{"compound": "Mg2Cd4Zn2PTe7", "space_group": "#160", "system": "middle impurity pair", "method": "DFT-r2SCAN", "unit-cell parameter a [angstrom]": 8.874, "c [angstrom]": 44.60, "minimum distance between the two phosphorus atoms [angstrom]": 6.098}
{"compound": "La6CoTe2", "space_group": "#157", "method": "DFT-PBEsol", "unit-cell parameter a [angstrom]": 8.680, "c [angstrom]": 3.936}
{"compound": "HfZrN2", "space_group": "#187", "system": "carbon on the nitrogen site (C_N), C doping level: 12.5%", "method": "DFT-r2SCAN", "unit-cell parameter a [angstrom]": 3.177, "c [angstrom]": 5.471, "mean dopant-site bond length (CN = 6) [angstrom]": 2.276, "per-atom volume change ΔV/V0 [%]": 1.026}
{"compound": "CaBi2ZrO6", "space_group": "R3", "method": "DFT-r2SCAN", "unit-cell parameter a [angstrom]": 5.932, "c [angstrom]": 14.88}
{"compound": "Pd3B", "space_group": "Pnma", "system": "Cu substituting for Pd (13-fold site), 1 in 24", "method": "DFT-r2SCAN", "unit-cell parameter a [angstrom]": 5.471, "b [angstrom]": 7.592, "c [angstrom]": 4.857, "mean dopant-site bond length (CN = 2) [angstrom]": 2.237, "per-atom volume change ΔV/V0 [%]": -0.785}
{"compound": "Cd4S3Se", "space_group": "#31", "method": "DFT-HSE06", "unit-cell parameter a [angstrom]": 8.428, "b [angstrom]": 7.297, "c [angstrom]": 6.851, "ρ [g/cm3]": 4.925, "average distance from each atom to its closest neighbor [angstrom]": 2.561, "minimum atomic pair distance r_min [angstrom]": 2.545}
{"compound": "Rb2MnCl6", "space_group": "#225", "method": "DFT-r2SCAN", "unit-cell parameter a [angstrom]": 9.904, "measured": "a = 9.82 Å (powder)"}
{"compound": "GaBP2", "space_group": "P-4m2", "system": "Si substituting for B, 25% Si", "method": "DFT-r2SCAN", "unit-cell parameter a [angstrom]": 3.571, "c [angstrom]": 5.158, "mean dopant-site bond length (CN = 4) [angstrom]": 2.244, "per-atom volume change ΔV/V0 [%]": 5.072}